Simulation summary

tetragonal NaBaAs (P4/nmm) by r2SCAN (remark: doubtful: two programs disagree under PBEsol) => lattice thermal conductivity along the c axis at 300 K 1.537 W/(m K)
tetragonal Au2ZnGeTe4 (I-4) by PBEsol (remark: doubtful) => lattice thermal conductivity along the c axis at 300 K 0.735 W/(m K)
rhombohedral Be3Cd5S8 (R3m) by r2SCAN (remark: doubtful) => lattice thermal conductivity along the c axis at 300 K 2.502 W/(m K)
rhombohedral GaAl4As3P2 (R3m) by r2SCAN (remark: doubtful) => lattice thermal conductivity along the c axis at 300 K 32.05 W/(m K)
rhombohedral Mg3Cd5S8 (R3m) by r2SCAN (remark: doubtful) => lattice thermal conductivity along the c axis at 300 K 6.672 W/(m K)
PtSO4 (I-4) by PBEsol (remark: doubtful: two programs disagree under PBEsol) => lattice thermal conductivity along the c axis at 300 K 5.055 W/(m K)
trigonal ZnCdSe2 (P3m1), SL with (m, n) = (1, 1) by r2SCAN (remark: doubtful: two programs disagree under PBEsol) => lattice thermal conductivity along the c axis at 300 K 5.967 W/(m K)
tetragonal BeAu2SiTe4 (I-4) by PBEsol (remark: doubtful: two programs disagree under PBEsol) => lattice thermal conductivity along the c axis at 300 K 0.743 W/(m K)
tetragonal PbSi5C6 (P-4m2) by r2SCAN (remark: doubtful) => lattice thermal conductivity along the c axis at 300 K 32.53 W/(m K)
hexagonal Mg3N2 (P63/mmc), biaxial ε∥ = +2%, (0001) plane by PBEsol (remark: doubtful) => lattice thermal conductivity along the c axis at 300 K 10.92 W/(m K)
hexagonal MgCN2 (P63/mmc), +2.25% shear deformation between [1-100] and [11-20] by r2SCAN (remark: doubtful) => lattice thermal conductivity along the c axis at 300 K 20.12 W/(m K)
3R-MoTe2 (R3m) by r2SCAN+rVV10 (remark: doubtful: two programs disagree under rVV10) => lattice thermal conductivity along the c axis at 300 K 2.107 W/(m K) [experimental value: MoTe2 (P63/mmc): thermal conductivity 2.5 W/(m K) (single crystal, along c, 300 K, TDTR)]
β-cristobalite SiO2 (I-42d), +3.6% shear deformation between [110] and [001] by r2SCAN (remark: doubtful: two programs disagree under PBEsol) => lattice thermal conductivity along the c axis at 300 K 10.43 W/(m K) [experimental value: unstrained SiO2 (quartz, P3121): thermal conductivity 10 W/(m K) (single crystal, along c, 300 K)]
MgHg2Zn3Te6 (P3m1) by r2SCAN (remark: doubtful) => lattice thermal conductivity along the c axis at 300 K 1.138 W/(m K)
rhombohedral HgZn3Te4 (R3m) by r2SCAN (remark: doubtful) => lattice thermal conductivity along the c axis at 300 K 1.260 W/(m K)
trigonal Sc2CF2 (P-3m1) by PBEsol (remark: doubtful) => lattice thermal conductivity along the c axis at 300 K 2.779 W/(m K)
rhombohedral AlBN2 (R3m), at 20 GPa by r2SCAN (remark: doubtful) => lattice thermal conductivity along the c axis at 300 K 67.41 W/(m K)
tetragonal KBaSeCl (P4/mmm) by r2SCAN (remark: doubtful: two programs disagree under PBEsol) => lattice thermal conductivity along the c axis at 300 K 3.121 W/(m K)
trigonal Ga4P2AsSb (P3m1) by PBEsol (remark: doubtful) => lattice thermal conductivity along the c axis at 300 K 13.44 W/(m K)
wurtzite MgTe (P63mc) by r2SCAN (remark: doubtful: two programs disagree under PBEsol) => lattice thermal conductivity along the c axis at 300 K 18.27 W/(m K)
tetragonal Lu2SiO5 (I41/amd) by PBEsol (remark: doubtful) => lattice thermal conductivity along the c axis at 300 K 4.185 W/(m K) [experimental value: Lu2SiO5 (monoclinic C, C2/c): thermal conductivity 5.3 W/(m K) (single crystal)]
tetragonal YZnAsO (P4/nmm) by r2SCAN (remark: doubtful: two programs disagree under PBEsol) => lattice thermal conductivity along the c axis at 300 K 3.030 W/(m K)
PbGe (P63mc) by PBEsol (remark: doubtful; metallic, and in good metals electrons carry most of the heat; the lattice part leaves out scattering by electrons, so may be too high) => lattice thermal conductivity along the c axis at 300 K 9.301 W/(m K)
CdSiP2 (I-42d) by r2SCAN (remark: doubtful: two programs disagree under PBEsol) => lattice thermal conductivity along the c axis at 300 K 13.01 W/(m K) [experimental value: thermal conductivity 13.6 W/(m K) (295 K)]
Ga5P2As2Sb (R3m) by r2SCAN (remark: doubtful) => lattice thermal conductivity along the c axis at 300 K 14.37 W/(m K)
Hg5S2Se3 (R3m) by PBEsol (remark: doubtful) => lattice thermal conductivity along the c axis at 300 K 0.761 W/(m K)
PbSi3 (P-4m2) by PBEsol (remark: doubtful; metallic, and in good metals electrons carry most of the heat; the lattice part leaves out scattering by electrons, so may be too high) => lattice thermal conductivity along the c axis at 300 K 22.86 W/(m K)
CaCl2 (P-3m1) by rev-vdW-DF2 (remark: doubtful: two programs disagree under rev-vdW-DF2) => lattice thermal conductivity along the c axis at 300 K 1.019 W/(m K) [experimental value: CaCl2 (Pnnm): thermal conductivity 0.04 W/(cm K)]
rhombohedral Ga5P2Sb3 (R3m) by r2SCAN (remark: doubtful) => lattice thermal conductivity along the c axis at 300 K 13.68 W/(m K)
tetragonal CuTl3As2Se2 (P-4m2) by PBEsol (remark: doubtful) => lattice thermal conductivity along the c axis at 300 K 2.645 W/(m K)
rhombohedral WTe2 (R3m) by r2SCAN+rVV10 (remark: doubtful) => lattice thermal conductivity along the c axis at 300 K 1.752 W/(m K)
LiNbO3-type LiTaO3, uniaxial strain ε = +1.5% along [0001] by PBEsol (remark: doubtful) => lattice thermal conductivity along the c axis at 300 K 7.316 W/(m K) [experimental value: unstrained LiTaO3 (R3c): thermal conductivity 4.4 W/(m K) (298 K)]